Calculated properties

cobalt zirconium hexafluoride [No. 148] / r²SCAN (remark: without LO-TO splitting) / highest optical phonon frequency at Γ: 657 1/cm
Fe1 Mn1 Ru4 Zr2 [No. 139] / r²SCAN / lowest zone-center optical phonon frequency (negative if imaginary): 111.7 1/cm
Rh7 Ti1 [No. 225] / PBEsol+DMFT / max. long-lived d moment (PM state): 0.112 μ_B / instantaneous d-shell moment (maximum over sites): 1.549 μ_B / QP mass enhancement: 1.201
Cu5 Ge1 [No. 65] / HSE06 (remark: without LO-TO splitting) / highest optical phonon frequency at Γ: 217 1/cm
Hg4Se3Te [R3m], +1.2% biaxial strain in the (11-20) plane / HSE06 / total energy per atom referenced to zero strain: 2.112 meV atom⁻¹ / average of the two in-plane principal stresses (tension taken as positive): 0.955 GPa
Li1 Ru1 Sb1 Ti1 [No. 216] / LDA / ΔE_f: -0.6 eV/atom
La1 Ni1 Sb1 [No. 216] / PBEsol / electron band mass: 0.53 mₑ
2H-niobium(IV) sulfide, uniaxial strain ∥ [11-20]: +3%, transverse dimensions constant / HSE06+D3(BJ) / lowest zone-center optical phonon frequency (negative if imaginary): 43.28 1/cm
strontium dioxide [No. 63] / HSE06 / cell volume per atom: 17 Å³ per atom [experiment: SrO2 (I4/mmm): volume 13.76 Å³/atom (diffraction)]
LaAgPdAu [Pmmm], on the lattice of LaRhPdAu / PBEsol+SOC / near-Fermi-level density of states (DOS, window half-width ≈ 0.2 eV): 0.698 states/eV per atom / avg. Fermi velocity v_F: 4.053 10⁵ m/s
Cd1 H6 Ir1 Na1 [No. 216], at p = 2.5 GPa / HSE06 (remark: without LO-TO splitting) / highest optical phonon frequency at Γ: 2163 1/cm
HfZrB4 [Pmmm] / r²SCAN / ΔE_f: -1.1 eV/atom
Mn1 Mo1 Ta8 [No. 2], at p = 7.5 GPa / PBEsol / near-Fermi-level density of states (DOS, window half-width ≈ 0.2 eV): 0.885 states/eV per atom
ordered BeZnTe0.5Se1.5 [No. 6] / HSE12 / calculated band-gap energy: 2.6 eV
Al1 As1 Ga2 In1 N3 [No. 8] / HSE06 / calculated band-gap energy: 1.0 eV
3R-moly disulfide [No. 160], at p = 2 GPa / rev-vdW-DF2 / cell length a: 3.156 Å / c: 17.89 Å / mass per unit volume: 5.169 g/cm³ / mean nearest-neighbour distance: 2.403 Å / shortest Mo nearest-neighbour distance: 2.403 Å / maximum distance from Mo to its first-shell neighbors: 2.404 Å [experiment: MoS2 (3R, R3m) at ambient pressure: density 5.0098 g/cm³ (single crystal); MoS2 (molybdenite-3R, R3m) at ambient pressure: a = 3.16, c = 18.45 Å]
Au1 Ga2 Ti1 [No. 123] / MACE-MPA-0 (machine-learned potential) / incompressibility: 117 GPa
Bi1 La1 Ni1 [No. 216], sheared by +3.6% between the [001] and [110] axes / LDA (remark: without LO-TO splitting) / highest optical phonon frequency at Γ: 151 1/cm
In3 Li1 Sb2 Te2 [No. 115] / optB86b-vdW / cell volume per atom: 34 Å³ per atom
ordered Sc0.25Al0.75N [No. 38] / r²SCAN / maximum distance from Al to its first-shell neighbors: 1.968 Å
LaSn2Sb [P4/mmm] / PBEsol / ΔE_f: -0.7 eV/atom
C3 V1 Zr2 [No. 71], with the lattice vectors of Zr2TiC3 / HISS / near-Fermi-level density of states (DOS, window half-width ≈ 0.2 eV): 0.256 states/eV per atom
Cd1 O4 Sn3 [No. 38], +2% (001) biaxial strain / r²SCAN+D3(BJ) (remark: without LO-TO splitting) / highest optical phonon frequency at Γ: 493 1/cm
ordered SnSe1.5S0.5 [No. 5] / TASK / hole effective mass (harmonic mean over directions): 0.710 mₑ